Computed values

crystal & symmetry & system & theory & volume [Å³ per atom] & lab value \\
\hline
monoclinic Ta11Se2S3 & #11 & - & r²SCAN+rVV10 & 17 & - \\
K2Y5Bi4Se2 & R-3m & - & r²SCAN+rVV10 & 34 & - \\
trigonal Zr3YK5Se8 & #156 & - & r²SCAN+rVV10 & 28 & - \\
tetragonal Ti4KAs3O2 & #123 & - & r2SCAN & 18 & - \\
cubic Al16Pd7Hf6 & #225 & - & r2SCAN & 16 & - \\
monoclinic ZrCl4 & #13 & - & r²SCAN+rVV10 & 27 & volume = 27.82 Å³/atom (diffraction) \\
rhombohedral Al4La7RbSi4As2Te2 & #166 & - & r²SCAN+rVV10 & 27 & - \\
Sc3Ti4WRu4Os4 & Fm-3m & - & r2SCAN & 15 & - \\
Hf2BAsO8 & C2 & - & r2SCAN & 9 & - \\
tetragonal Ti2CO & #129 & - & r2SCAN & 10 & - \\
monoclinic CdCu2SiTeSe3 & #8 & - & r2SCAN & 24 & - \\
CuGa3As2Te2 & P-4m2 & - & r²SCAN+rVV10 & 25 & - \\
trigonal Ga2YLi3O6 & #162 & - & r²SCAN+rVV10 & 11 & - \\
KW2O4F5 & I-42m & - & HSE06+D3 & 15 & - \\
VO2(M) & - & spin-unpolarized & r2SCAN & 10 & VO2 (P21/c): volume = 9.79 Å³/atom (diffraction) \\
orthorhombic CuRhBa & #74 & - & r²SCAN+rVV10 & 19 & - \\
SmBN2 & R-3c & - & r2SCAN & 12 & - \\
orthorhombic Hf3N4 & #62 & - & r2SCAN & 12 & Hf3N4 (I-43d): volume = 10.75 Å³/atom (diffraction) \\
orthorhombic TiRhGdO5 & #55 & - & r²SCAN+U & 12 & - \\
orthorhombic Y3KSi4 & #59 & - & r2SCAN & 24 & - \\
monoclinic CuO & C2/c & - & r²SCAN+U & 11 & volume = 10.13 Å³/atom (diffraction) \\
NiScGa15Sn7O40 & Pm & - & r²SCANh & 12 & - \\
α-TeO2 & P41212 & - & r2SCAN & 15 & volume = 14.70 Å³/atom (diffraction) \\
monoclinic Cd2HgBaGeS6 & #9 & - & HSE06 & 27 & - \\